Experiment gives Cr3B4 (Immm) a formation enthalpy of -281.2 kJ/mol (orthorhombic, 298 K).
Q: What does DFT-PBEsol give for Cr3B4 in Immm?
A: The formation energy per atom is -0.51 eV per atom.

In the lab, GeI2 (P-6m2) shows a volume of 32.94 Å³/atom (diffraction).
Task: estimate the r²SCAN-L result for 1T-GeI2.
Answer: mean atomic volume 38.0 Å3/atom

Task: estimate the B3LYP result for Tl2Hg3S4 in No. 15 (remark: it relaxed far from the starting structure).
Answer: calculated lowest direct bandgap 3.11 eV

Experimentally, NbB2 (P6/mmm) has a = 3.089, c = 3.303 Å (AlB2 type (C32), ideal composition, X-ray diffraction).
Q: What does r²SCAN-L give for AlB2-type NbB2 in No. 191?
A: The a is 3.100 Å and the c lattice constant is 3.340 Å.

Measurements on AgBr (Fm-3m) find a = 5.77 Å (fcc).
Q: What does PBE0 give for rock-salt AgBr in Fm-3m?
A: The a is 5.827 Å.

Task: estimate the DFT-HSE06 result for Magnéli phase V4O7 (remark: in its own antiferromagnetic order).
Answer: net magnetic moment μ 0.00 Bohr magnetons per atom

Q: What does r²SCAN0 give for KCu4AsS4 in No. 4?
A: The calculated bandgap is 3.33 eV.

Experimentally, Cu2CdSnSe4 (I-42m) has a = 5.834 Å (tetragonal).
Q: What does DFT-PBE give for stannite Cu2CdSnSe4 in No. 121?
A: The a is 5.918 Å and the c lattice constant is 11.610 Å.

Task: estimate the DFT-HSE06 result for GdPdBi in F-43m.
Answer: formation energy per atom -1.13 eV per atom

When Cd2GeO4 (Pnma) is measured, a = 11.12, b = 6.57, c = 5.19 Å (diffraction, on the paper's own axes).
Task: estimate the DFT-PBE result for olivine-type Cd2GeO4.
Answer: a 11.382 Å, lattice parameter b 6.675 Å and c lattice constant 5.277 Å

In the lab, Na3WO4Cl (P4/nmm) shows a volume of 16.83 Å³/atom (293 K, diffraction).
Task: estimate the optB86b-vdW result for Na3WO4Cl in No. 129.
Answer: mean atomic volume 16.7 Å3/atom

Measurements on LaRu2 (Fd-3m) find a volume of 19.10 Å³/atom (diffraction).
Task: estimate the vdW-DF3-opt2 result for C15 LaRu2.
Answer: mean atomic volume 18.7 Å3/atom

Measurements on TaAl3 (I4/mmm) find a = 3.85 Å (TiAl3 type (DO22)).
Task: estimate the DFT (LDA) result for D022 TaAl3 in I4/mmm.
Answer: a 3.796 Å and c lattice constant 8.440 Å

Experiment gives Si3N4 (Fd-3m) a band gap of 4.8 eV (c (cubic)).
Q: What does r²SCAN0 give for γ-Si3N4 in No. 227?
A: The calculated bandgap is 5.99 eV.

Q: What does revPBE+D3 give for Pb2MnO4 in No. 114?
A: The formation energy per atom is -1.35 eV per atom.

In experiments on Y5Pb3 (P63/mcm), the formation enthalpy is -518.4 kJ/mol, or -0.6716 eV/atom (high-temperature direct synthesis calorimetry).
Task: estimate the MS2 result for Y5Pb3 in P63/mcm.
Answer: formation energy per atom -0.69 eV per atom